LDA run on Cd3SSeTe (Imm2) finished: calculated smallest direct gap = 0.528 eV
LDA run on Nb3Zr5 (Pm) finished: formation energy = 0.2 eV per atom
PBEsol run on Al3GaN8Sc4 (Pm), ε_[100] = +1%, uniaxial finished: longest distance from Al to its first shell of neighbours = 2.199 Å, mean transverse strain = -0.208 %
PBE run on Ta2O5 (ditantalum pentoxide) (Pbam) finished: volume = 18 Å³ per atom; vs experiment: Ta2O5 (Pmmm): volume = 12.73 Å³/atom (diffraction)
PET-OMat-S (machine-learned potential) run on Ti2AgIn (P4mm), +1% uniaxial strain along [100] (remark: without LO-TO splitting) finished: highest zone-center phonon = 271 cm⁻¹
PBEsol run on TiGe3O8 (Pmmm) finished: calculated smallest direct gap = 1.094 eV
r2SCAN run on Cu2ZnSnO4 (P4mm) (remark: doubtful: it includes the strain energy of another functional's geometry) finished: formation energy = -0.9 eV per atom
PBE run on ZnSnO3 (zinc tin trioxide) (R32), -2.4% (0001) biaxial strain finished: mean in-plane stress, positive in tension = -7.751 GPa